According to DFT (PBEsol), Fe2Co3Ni3 (P4mm) has a length of lattice vector a of 3.487 angstrom, a length of lattice vector c of 6.960 angstrom, a crystal density of 9.114 g cm⁻³, an average distance from each atom to its closest neighbor of 2.454 angstrom, a minimum first-shell distance around Ni of 2.460 angstrom and a largest Ni–ligand distance in the first coordination shell of 2.484 angstrom.
According to AM05, VSi5C6 (P-4m2) has an electronic DOS in a window of about ±0.4 eV centered on the Fermi energy of 0.201 states/eV per atom.
According to DFT-LDA, tin(II) oxide (F-43m) (remark: doubtful) has an energy difference ΔE with respect to the Cmc21 phase of 381.6 meV atom⁻¹.
According to DFT (PBEsol), Ba2HfZrO6 (Fm-3m) has a formation energy from the elements of -3.55 eV/atom.
At the PBEsol+D3 level, MgI2 (P63mc) shows a calculated electronic band gap of 3.31 eV.
According to r2SCAN meta-GGA, InGa2N3 (P63mc) has an atomic volume of 12.8 Å^3/atom.
According to DFT (PBEsol), Hf2ZrSe3Te3 (P3m1) (under biaxial strain of -1% in the (0001) plane) has a calculated electronic band gap of 0.00 eV.
At the DFT (PBE) level, ZrTiGe2 (Pmma) shows an atomic volume of 17.9 Å^3/atom.
According to DFT (PBE), niobium monoarsenide (I41md) (under biaxial strain of +2.4% in the (001) plane) has a calculated electronic band gap of 0.00 eV. In the lab, unstrained NbAs (I41md) shows a band gap of 0 eV (a metal, no gap).
According to HSE06@PBE, CsRbO (F-43m) (under biaxial strain of -1.5% in the (001) plane) has a calculated minimum direct energy gap of 3.685 eV.
At the DFT (PBEsol) level, HfSnO4 (Pmmm) shows a formation energy from the elements of -2.70 eV/atom.
At the DFT (PBEsol) level, Fe2PtNi5 (Pmmm) (under biaxial strain of -2.4% in the (100) plane) shows an atomic volume of 11.0 Å^3/atom.
At the DFT (PBE) level, Al3As2Sb (P3m1) (remark: doubtful) shows an atomic volume of 25.7 Å^3/atom.
At the DFT (PBEsol) level, Cd3Zn3STe5 (Cm) (under biaxial strain of -1.5% in the (001) plane) shows an atomic volume of 28.7 Å^3/atom.
At the MACE-MPA-0 (machine-learned potential) level, Sc2GeSiO7 (Cm) shows a lowest Γ-point phonon frequency excluding acoustic modes (imaginary reported as negative) of 91.73 cm^-1.
According to PBE+D3, 2H-silver gallate (P63/mmc) (under biaxial strain of -3.6% in the (0001) plane) has a CBM effective mass of 0.30 mₑ.
At the GFN1-xTB (tight binding) level, zinc-blende GaN (F-43m) shows a bulk modulus of 97 GPa. Experiment gives GaN (wurtzite, P63mc) a bulk modulus of 195 GPa.
At the DFT (PBEsol) level, YScSi2O7 (C2) (applied [010]–[100] shear of +1.8%) shows an average distance from each atom to its closest neighbor of 1.734 angstrom, a minimum first-shell distance around Sc of 2.085 angstrom and a largest Sc–ligand distance in the first coordination shell of 2.144 angstrom.
According to PBEsol+U, Ti3GeO8 (P2) (on the lattice of Sn3GeO8) has a hole eff. mass (directional harmonic avg.) of 2.116 mₑ.
At the DFT (PBEsol) level, SrAl2TiO6 (P4/mmm) shows a crystal density of 4.847 g cm⁻³, an average distance from each atom to its closest neighbor of 1.959 angstrom, a length of lattice vector a of 3.659 angstrom, a length of lattice vector c of 7.305 angstrom and an average distance from the Ti site to its 12 nearest neighbors of 2.470 angstrom.
At the SevenNet-0 (machine-learned potential) level, Mg5Cd3S8 (P-4) (-0.5% uniaxial deformation along [100]) shows a strain-induced change in total energy of 0.059 meV atom⁻¹ and a longitudinal stress in uniaxial tension (+) or compression (−) of -0.155 GPa.
At the r2SCAN meta-GGA level, a two-dimensional crystal of Ga6TeSe2S3 (uniaxial strain of +1.6% parallel to the shortest primitive vector) shows a strain-induced change in total energy of 1.651 meV atom⁻¹ and a σ2D (uniaxial, tensile positive) of 1.150 N/m.
According to DFT (PBE), CoPt3Si8 (R-3m) has a crystal density of 7.799 g cm⁻³, an average distance from each atom to its closest neighbor of 2.411 angstrom, a length of lattice vector a of 4.009 angstrom, a length of lattice vector c of 39.88 angstrom and an average distance from the Pt site to its 8 nearest neighbors of 2.501 angstrom.
According to MACE-MPA-0 (machine-learned potential), NbV2O6 (P-3m1) (remark: without LO-TO splitting) has a maximum zone-center phonon frequency (no LO-TO splitting) of 562 cm^-1.